DFT results

Ba<sub>3</sub>Ge<sub>7</sub>S<sub>17</sub> in P1, #1 / HSEsol / computed least direct gap 2.65 eV / density 3.77 g/cm³ / energy above competing phases 49 meV/atom
B<sub>2</sub>SO<sub>6</sub> in Fdd2, #43 / PBE0 / computed least direct gap 9.68 eV / density 2.76 g/cm³
AgFrAt<sub>2</sub> in I4/mcm, #140 / HSE06 / computed least direct gap 2.59 eV
LiMg7Si3P in R3m / r²SCAN / computed least direct gap 0.43 eV
K2NiF4-type cesium tetrachlorocadmate / HSE06 / computed least direct gap 4.97 eV
Na5CuO2S in P4/mmm / HSE06 / computed least direct gap 3.46 eV
silver orthovanadate (Ag<sub>3</sub>VO<sub>4</sub>) in R3c, #161 / HSE06 / computed least direct gap 2.53 eV
Ba2AgO2Cl in P63/mmc / HSE06 / computed least direct gap 4.10 eV
NiFePO<sub>4</sub>F in C2/c, #15 / PBE+U / computed least direct gap 2.99 eV
WSnBa<sub>2</sub>O<sub>6</sub> in R3, #146 / r²SCANh / computed least direct gap 2.94 eV / density 6.61 g/cm³ / energy above competing phases 156 meV/atom
CdCaCl<sub>2</sub>F<sub>2</sub> in P4mm, #99 / HSE06 / computed least direct gap 4.57 eV
CdMgTe<sub>2</sub> in I-42d, #122 / HSE06 / computed least direct gap 2.39 eV
calcium metatantalate (CaTa<sub>2</sub>O<sub>6</sub>) in Pmmn, #59 / HSE06 / computed least direct gap 4.94 eV
Hg2MnF6 in P-31m / r²SCAN+U / computed least direct gap 0.53 eV
CaMgSi in Pnma / HSE06 / computed least direct gap 0.33 eV; vs experiment: band gap = 0.26 eV (photoemission)
Cs2CaSnBr6 in P21/c / HSEsol / computed least direct gap 3.90 eV / computed band gap with spin-orbit coupling 3.74 eV / density 4.07 g/cm³ / energy above competing phases 13 meV/atom
AlLiSiI<sub>6</sub>Br<sub>2</sub> in P2<sub>1</sub>3, #198 / HSE06 / computed least direct gap 3.94 eV
BaTi2N2Se2 in Immm / HSE06 / computed least direct gap 0.78 eV / density 5.43 g/cm³
Ruddlesden-Popper Sr2SnO4 in I4/mmm / HSEsol / computed least direct gap 5.13 eV / computed band gap with spin-orbit coupling 4.73 eV / density 5.90 g/cm³ / energy above competing phases 9 meV/atom; vs experiment: Sr2SnO4 (Cmce): optical gap = 4.6 eV (roughly, at an unstated temperature, by optical absorption)
Cu<sub>2</sub>AgNa<sub>3</sub>O<sub>6</sub> in C2/m, #12 / HSE06 / computed least direct gap 2.60 eV
AuHg<sub>2</sub>Te<sub>2</sub>F in P2<sub>1</sub>, #4 / r²SCAN+D4 / computed least direct gap 1.47 eV
Gd4CH2Se3 in P63/mmc / PBE / computed least direct gap 0.40 eV
Cr<sub>2</sub>Sr<sub>3</sub>O<sub>8</sub> in C2, #5 / r²SCAN+U / computed least direct gap 0.57 eV
CsSbSe2 in C2/c / HSE06 / computed least direct gap 2.24 eV
LaRbS2 in R-3m / HSE06 / computed least direct gap 3.78 eV
PdFeRb<sub>2</sub>F<sub>6</sub> in I4/mmm, #139 / r²SCAN+U / computed least direct gap 2.04 eV
Fe<sub>2</sub>OBr<sub>4</sub> in P-1, #2 / r²SCAN+U+rVV10 / computed least direct gap 2.26 eV
aluminum antimonide (AlSb) in I-43d, #220 / HSE06 / computed least direct gap 1.45 eV; vs experiment: AlSb (zincblende, F-43m): smallest direct gap = 2.22 eV
CuFeF6 in R-3 / HSE06 / computed least direct gap 3.28 eV / density 3.84 g/cm³
NbLu<sub>2</sub>LiO<sub>6</sub> in Pnnm, #58 / HSE06 / computed least direct gap 4.98 eV / density 7.06 g/cm³
MoYBa<sub>2</sub>O<sub>6</sub> in Immm, #71 / r²SCAN+U / computed least direct gap 0.78 eV
AgLiO<sub>2</sub> in C2/m, #12 / PBEsol / computed least direct gap 0.94 eV